With DFT-PBE, we obtain for NaLiTi2O4 (C2/m, monoclinic) a volume of 10 Å3/atom.
With DFT-PBEsol, we obtain for the neutral Ge self-interstitial (Ge_i) in Ge5Si3 (R3m, rhombohedral) (32-atom supercell, Si-rich conditions) a formation enthalpy of 3.0 eV.
With EAM (force field), we obtain for hexagonal close-packed nickel(0001) (11.9 Å thick film) a γ_surf of 1.6 J/m2. In the lab, Ni (Fm-3m) shows a mean surface energy of 1.82 J/m².
Calculations on a neutral Pt-on-Mg antisite in MgPtO2 (R-3m) (28-atom cell, from the pure elements) with optB88-vdW (remark: doubtful: it includes the strain energy of another functional's geometry) yield a formation enthalpy of 3.2 eV.
With DFT-r2SCAN, we obtain for P incorporated on the Se sublattice (P_Se) (site 2 of 2) in TlGaTeSe (Ama2, orthorhombic) (1/8 substitution) a length of lattice vector a of 6.670 Å, a cell length b of 11.73 Å, a c of 11.80 Å, an average distance from the impurity site to the 2 nearest atoms of 2.366 Å and a change in average atomic volume of -1.778 %.
Calculations on Mo incorporated on the W sublattice (Mo_W) in TiW2CN2 (P-6m2, hexagonal) (1/8 substitution) with DFT-PBEsol yield a ΔE_sub of 0.0 eV.
With PBE+D3(BJ), we obtain for CdZnTe2(110) (I-42d, tetragonal) (8.9 Å thick film) an IP of 5.2 eV.
With DFT-PBE, we obtain for a neutral vacancy on the Ru sublattice (V_Ru) in RuIr (P-6m2, hexagonal) (36-atom supercell, Ru-rich conditions) (remark: doubtful: it includes the strain energy of another functional's geometry) a formation enthalpy of 1.4 eV.
With r²SCAN+rVV10, we obtain for the (110) surface of NbP (I41md) (4.7 Å film) an electron work function of 4.7 eV.
Calculations on SnPb2S3(010) (Immm, orthorhombic) (8.8 Å thick film) with DFT (LDA) yield a calculated Eg of 0.5 eV.
With DFT-PBEsol, we obtain for WMoGe2 (P-3m1, trigonal) a volume of 16 Å3/atom.
With DFT (LDA), we obtain for SnSi3O8 (C2/m, monoclinic) a volume of 9 Å3/atom.
With DFT-PBEsol, we obtain for the (100) surface of HfTiO4 (C2/m) (15.4 Å film) an electron affinity χ of 3.9 eV.
With MACE-MPA-0 (machine-learned potential), we obtain for FeCo2Ni3 (P4mm, tetragonal) a C44 of 128.5 GPa, a Hill-averaged Poisson ratio of 0.297, a polycrystalline longitudinal sound velocity of 6.041 km s⁻¹, a shear sound speed (polycrystalline) of 3.247 km s⁻¹ and a Debye temperature (elastic) of 483.5 K.
With DFT-r2SCAN, we obtain for CoNiGeSi(100) (P2_1, monoclinic) (4.6 Å thick film) an electronic density of states near the Fermi level (within about 0.2 eV) of 0.591 states/eV per atom.
With DFT-r2SCAN, we obtain for a neutral Cd-on-Ag antisite (Cd_Ag) in MgAg2Cd (Fm-3m, cubic) (cell size N_atoms = 32) an average outward breathing displacement of the defect's nearest neighbours of 0.051 Å and a displacement d_max of the most displaced host atom of 0.066 Å.
With r²SCAN+D3(BJ)+SOC, we obtain for a neutral vanadium-on-Ta antisite in VTaC2 (P4/mmm, tetragonal) (cell size N_atoms = 32) an electronic density of states near the Fermi level (within about 0.4 eV) of 0.474 states/eV per atom.
Calculations on GaAl2As3(11-20) (P3m1, trigonal) (4.0 Å thick film) with DFT-PBEsol yield a nearest-neighbor distance averaged over all atoms of 2.394 Å, a z_max − z_min of the slab's atomic positions of 2.498 Å and a minimum nearest-neighbour distance of 2.391 Å.
Calculations on Se incorporated on the As sublattice (Se_As) in GaAlAsSb (R3m, rhombohedral) (1 in every 7, with +2% equibiaxial strain parallel to (0001) in the ordered crystal's frame) with PET-OMat-S (machine-learned potential) yield a ΔE_sub of -0.1 eV.
Calculations on α-LiSiNO(100) (7.9 Å thick film) with DFT-PBE yield a γ_surf of 1.5 J/m2.
With DFT-PBE, we obtain for Ga3P2As(110) (Cmc2_1, orthorhombic) (7.6 Å thick film) an IP of 5.4 eV.
With DFT-PBE, we obtain for L12 PdCu3(111) (6.4 Å thick film) (remark: doubtful) an electronic density of states near the Fermi level (within about 0.2 eV) of 0.284 states/eV per atom.
With SevenNet-l3i5+D3(BJ) (machine-learned potential), we obtain for the (001) surface of stishovite (silicon dioxide) (P4_2/mnm, tetragonal) (6.7 Å thick film) a γ_surf of 3.0 J/m2. Experimentally, SiO2 (phase not stated) has a mean surface energy of 0.307 J/m² (silica).
With DFT-PBEsol, we obtain for HfSn3Ge2Si2O16 (C2, monoclinic) an effective mass of electrons of 0.27 m_0.
With EAM (force field), we obtain for CoAgCu(010) (P2_1/m, monoclinic) (5.4 Å thick film) a γ_surf of 1.4 J/m2.
Calculations on Cd2SSe(11-20) (R-3m, rhombohedral) (5.9 Å thick film) with DFT-r2SCAN yield a γ_surf of 0.8 J/m2.
With DFT-PBE, we obtain for As substituting for Ge (site 1 of 2) in SnSi4C3Ge2 (R3m) (1 in 8) an electronic density of states near the Fermi level (within about 0.4 eV) of 0.146 states/eV per atom.
With rigid-ion Morse (force field), we obtain for ilmenite-type cobalt metatitanate a volume of 11 Å3/atom. In the lab, it shows a volume of 10.31 Å³/atom (diffraction).
Calculations on CoAg (P-6m2, hexagonal) with DFT (LDA) yield a magnetic moment per atom of 0.8 Bohr magnetons per atom.
Calculations on GaAl2N3 (R3, rhombohedral) with DFT-r2SCAN yield a calculated Eg of 3.7 eV. In the lab, GaAl2N3 (alloy, P63mc) shows a band gap of 4.87 eV (film, optical transmittance and reflectance).
With DFT-PBEsol, we obtain for TiNbRu2 (Fm-3m, cubic) an average vF of 3.425 10⁵ m/s.
Calculations on alpha-quartz germanium oxide (P3_221, trigonal) with LAK (remark: doubtful: it includes the strain energy of another functional's geometry) yield a ΔHf of -1.8 eV/atom. Experiment gives it a formation enthalpy of -537.6 kJ/mol (hexagonal).